W4S5Se3 (space group P3m1), -1.5% biaxial strain in the (0001) plane, other dimensions held; PBE+D3(BJ); hole mass (harmonic mean over directions) 0.917 m_e; energy relative to the unstrained cell 8.073 meV/atom; mean in-plane stress, positive in tension -4.574 GPa
ordered Ga0.5Al0.5P (space group R3m), -1.5% biaxial strain in the (11-20) plane; LDA; energy relative to the unstrained cell 5.408 meV/atom; mean in-plane stress, positive in tension -2.860 GPa
InSb, 2D form; LDA; computed band gap 0.00 eV
Zn2Na2SiSe (space group P4mm), -1.5% biaxial strain in the (001) plane; PBEsol; lattice constant a 4.097 Å; lattice constant c 7.133 Å; density 3.935 g/cm³; mean distance to the nearest neighbour 2.659 Å; shortest distance from Se to its first shell of neighbours 2.765 Å; longest distance from Se to its first shell of neighbours 3.004 Å
spinel CdAl2S4 (space group Fd-3m); PBEsol (remark: doubtful: the result may have an error that comes from the set-up or the analysis); electron effective mass 0.34 electron masses
Sr2MnAlO6 (space group P4/mmm); PBEsol; volume 10.8 Å³ per atom
PbHg2P2 (space group P-4m2), at 6 GPa; AM05; volume 21.0 Å³ per atom
Ag3Cu3Sn2 (space group Amm2), -2% biaxial strain in the (010) plane; PET-OMat-S (machine-learned potential); volume 17.0 Å³ per atom
ordered Cd0.5Zn0.5Te (space group P-4m2); PBE; volume 32.8 Å³ per atom
Mg2CdZn5Se8 (space group R3m), -1% biaxial strain in the (0001) plane; PBEsol; computed smallest direct gap 1.068 eV
PbTiBa2O6 (space group Fm-3m); PBEsol; density 7.383 g/cm³; mean distance to the nearest neighbour 2.175 Å; lattice constant a 8.257 Å; mean distance from the Pb site to its 6 nearest neighbours 2.165 Å
Sb2S3, 2D form, -1% biaxial strain in its plane; PBEsol+D3 (remark: without LO-TO splitting); highest zone-center phonon 303 cm⁻¹
VTa3O10 (space group Pm), +1.5% biaxial strain in the (001) plane; r2SCAN; longest distance from O to its first shell of neighbours 2.166 Å; strain normal to the (001) plane -1.225 %
Al4NPAs2 (space group P-42m), at 2 GPa; SevenNet-0 (machine-learned potential); volume 18.4 Å³ per atom
AlCuNiMo (space group Pmmm), -1% biaxial strain in the (001) plane; PBEsol; lattice constant a 3.621 Å; lattice constant b 3.660 Å; lattice constant c 3.846 Å; density 7.986 g/cm³; mean distance to the nearest neighbour 2.574 Å; shortest distance from Cu to its first shell of neighbours 2.574 Å
ThB6 (space group Pm-3m), +1.6% biaxial strain in the (001) plane, other dimensions held; r2SCAN (remark: without LO-TO splitting); highest zone-center phonon 1272 cm⁻¹
Cu2V6CO (space group P4/mmm); MACE-MPA-0 (machine-learned potential); bulk modulus 115 GPa
Co11Sm3B4 (space group P6/mmm); PBE; lattice constant a 5.090 Å; lattice constant c 9.714 Å; vs lab value: a = 5.089 Å (Ce3Co11B4 type, 298 K)
delta-WN (space group P-6m2), +0.75% uniaxial strain along [11-20]; PBE; volume 10.4 Å³ per atom; vs lab value: unstrained WN (P-6m2): volume = 10.23 Å³/atom (diffraction)
TaMg7 (space group Fm-3m); r2SCAN+rVV10 (remark: doubtful); density of states within about 0.2 eV of the Fermi level 0.336 states/eV per atom
Ga3AlAs3Sb (space group Cm), +1.6% uniaxial strain along [001], other dimensions held; r2SCAN; hole mass (harmonic mean over directions) 0.121 m_e; energy relative to the unstrained cell 2.403 meV/atom; uniaxial stress, positive in tension 2.045 GPa
BaCr2Ta2O9 (space group Cmc21); PBE+U; volume 13.7 Å³ per atom
LiAuCl2 (space group P3m1); PBE (remark: doubtful); hole mass (harmonic mean over directions) 3.390 m_e
ordered Sn0.25Si0.25Ge0.5 (space group P-4m2); MACE-MPA-0 (machine-learned potential); volume 25.0 Å³ per atom
W3Nb2C2N3 (space group Pm); LDA; formation energy -0.84 eV per atom
beta-Ge3N4; HSE06; computed smallest direct gap 3.724 eV
ordered W0.5Mo0.5N (space group P-6m2), +2.4% shear strain between [1-100] and [0001]; PET-OMAD-S (machine-learned potential); energy relative to the unstrained cell 5.392 meV/atom; shear stress 7.161 GPa
NbBiPb2O6 (space group Amm2); HSE06@PBE (remark: doubtful: the k-points may have missed a band edge, or a crossing of bands); computed band gap 2.81 eV
zinc-blende GaP (space group F-43m); GW (G0W0@PBE); computed band gap 2.24 eV; vs lab value: band gap = 2.2 eV
ZnMgSSe (space group R3m); PBE; volume 18.7 Å³ per atom
WTiCu2O6 (space group R-3); PET-MAD-S 1.6 (machine-learned potential); shear modulus (Hill average) 82.06 GPa; Young's modulus (Hill average) 218.2 GPa; elastic constant C11 343.8 GPa; elastic constant C12 177.5 GPa; elastic constant C13 155.4 GPa; elastic constant C33 273.2 GPa
NiPtAg2Co4 (space group P4/mmm); PET-OMat-S (machine-learned potential); volume 13.4 Å³ per atom